Calculated properties

antifluorite Na2Se, +2% isotropic strain within the (110) plane
functional: PBEsol
density: 2.615 g/cm³
mean NN distance: 2.932 angstrom
distance from sodium to the closest atom in its first coordination shell: 2.932 angstrom
distance from sodium to the furthest atom in its first coordination sphere: 2.977 angstrom
lattice strain Δd/d0 of the (110) planes: -1.306 %
lab value: unstrained Na2Se (CaF2 type, Fm-3m): density 2.58 g/cm³

rhombohedral Ga3In2As5 (space group R3m), +1% isotropic strain within the (0001) plane
functional: PBEsol
a-axis lattice constant: 4.166 angstrom
c: 50.41 angstrom
density: 5.348 g/cm³
mean NN distance: 2.493 angstrom
distance from indium to the closest atom in its first coordination shell: 2.591 angstrom
distance from indium to the furthest atom in its first coordination sphere: 2.634 angstrom

TiMoS5 (space group Pm)
functional: PBE
average DOS within approximately ±0.2 eV of the Fermi level: 0.589 states/eV per atom

trigonal SnSiC2 (space group P3m1)
functional: PBEsol
a-axis lattice constant: 3.314 angstrom
c: 5.486 angstrom
density: 5.437 g/cm³
mean NN distance: 1.954 angstrom
distance from tin to the closest atom in its first coordination shell: 2.095 angstrom
distance from tin to the furthest atom in its first coordination sphere: 2.197 angstrom

δ′-NbN (space group P63/mmc)
functional: PET-OMAD-S (machine-learned potential)
lowest zone-centre optic mode frequency (negative when imaginary): 167.9 cm⁻¹

cubic Nb2Hg2O7 (space group Fd-3m), -0.5% isotropic strain within the (001) plane
functional: PBEsol
density: 8.172 g/cm³
mean NN distance: 2.046 angstrom
distance from niobium to the closest atom in its first coordination shell: 1.962 angstrom
distance from niobium to the furthest atom in its first coordination sphere: 1.970 angstrom
lattice strain Δd/d0 of the (001) planes: 0.471 %

cubic BaClI (space group F-43m), lattice parameters set to SrClI values
functional: PBEsol
elastic stiffness c11: 64.34 GPa
elastic stiffness c12: 34.52 GPa
elastic stiffness c44: -0.58 GPa

orthorhombic tridymite (SiO2) (space group C2221), +4.5% uniaxial deformation along [010], cell otherwise fixed
functional: revPBE+D3(BJ)
calculated smallest valence-to-conduction band gap at the same k-point: 5.935 eV
lab value: unstrained SiO2 (P42/mnm): optical gap 8.75 eV (single crystal, 290 K, optical absorption threshold)

tetragonal Cd3Mg3Sb4 (space group P-42m)
functional: PET-OMat-S (machine-learned potential)
average volume per atom: 31.2 Å³/atom

InSb3Se3Te3 (space group Cm), on the lattice of BiSb3Se3Te3
functional: PBE+D3(BJ)
mean NN distance: 2.763 angstrom
avg. NN distance at the In site (5 neighbors): 2.831 angstrom

triclinic TaYBr7Cl (space group P1)
functional: LDA
remark: doubtful: it includes the strain energy of another functional's geometry
ΔEf: -1.60 eV atom⁻¹

orthorhombic TiZnCu2S4 (space group Pmn21)
functional: PBEsol
calculated smallest valence-to-conduction band gap at the same k-point: 0.911 eV

In4ScSbAs5N (space group P3m1)
functional: PET-OMat-S (machine-learned potential)
lowest zone-centre optic mode frequency (negative when imaginary): 20.07 cm⁻¹

tetragonal NiCoHfSi2 (space group P4/nmm)
functional: MACE-MPA-0 (machine-learned potential)
average volume per atom: 13.6 Å³/atom

monoclinic AlGeSiO6 (space group P2), -1.6% isotropic strain within the (001) plane
functional: PET-OMAD-S (machine-learned potential)
average volume per atom: 15.9 Å³/atom

monoclinic GeSi2O6 (space group C2), uniaxially strained by -1.2% along [001]
functional: GLLB-SC
electron effective mass: 0.58 mₑ

tetragonal NbBiBa2O6 (space group I4/m)
functional: PBE
electron effective mass: 0.55 mₑ

cubic GaAs, uniaxially strained by +4.5% along [110]
functional: LDA
average volume per atom: 23.0 Å³/atom
lab value: unstrained GaAs (F-43m): volume 22.59 Å³/atom (diffraction)

tetragonal SnCd4S3Te2 (space group I4mm)
functional: revPBE
average DOS within approximately ±0.2 eV of the Fermi level: 0.162 states/eV per atom

cubic GaY3N4 (space group Pm-3m)
functional: MACE-MPA-0 (machine-learned potential)
average volume per atom: 13.9 Å³/atom

monoclinic Bi2SiWO8 (space group Pm)
functional: rev-vdW-DF2
calculated band gap: 1.67 eV

cubic Al3YN4 (space group Pm-3m)
functional: PBE
average volume per atom: 10.5 Å³/atom

Cu2AsCl (space group P3m1), +1% biaxial strain in the (0001) plane
functional: PBEsol
average DOS within approximately ±0.2 eV of the Fermi level: 0.393 states/eV per atom
average vF: 4.826 10⁵ m/s
strain energy per atom: 0.766 meV atom⁻¹
avg. in-plane stress (+ = tension): 0.858 GPa

monoclinic Sn3TaSe8 (space group P2/m)
functional: PBE+D3(BJ)
average DOS within approximately ±0.4 eV of the Fermi level: 0.241 states/eV per atom

monoclinic Nb2YLaO8 (space group C2)
functional: PBE
distance from lanthanum to the closest atom in its first coordination shell: 2.463 angstrom
distance from lanthanum to the furthest atom in its first coordination sphere: 2.518 angstrom

tetragonal SnRuSr2O6 (space group I4/m), +1.6% uniaxial deformation along [001], cell otherwise fixed
functional: SevenNet-0 (machine-learned potential)
strain energy per atom: 2.522 meV atom⁻¹
uniaxial tensile stress (negative in compression): 3.680 GPa

Pd2GeSi (space group P4/mmm), at 8 GPa
functional: PBE
remark: doubtful
average vF: 7.282 10⁵ m/s

rhombohedral TiBaO3, -1.2% isotropic strain within the (0001) plane
functional: PBE
electron effective mass: 1.22 mₑ
lab value: unstrained TiBaO3 (P4mm): electron mass 6.5 m_e

HfTaTi2O8 (space group Cmmm)
functional: SevenNet-l3i5 (machine-learned potential)
polycrystalline shear modulus in the Voigt-Reuss-Hill approximation: 87.99 GPa
Hill Young's modulus EH: 230.6 GPa

monoclinic Sn3AgAu (space group C2)
functional: PBE
average DOS within approximately ±0.2 eV of the Fermi level: 0.374 states/eV per atom

ilmenite-type ZnSnO3 (space group R-3), +0.5% biaxial strain in the (0001) plane
functional: PBE
strain energy per atom: 0.589 meV atom⁻¹
avg. in-plane stress (+ = tension): 1.567 GPa

rhombohedral Ag5AsBr2 (space group R-3m)
functional: r2SCAN
remark: doubtful: it includes the strain energy of another functional's geometry
ΔEf: -0.10 eV atom⁻¹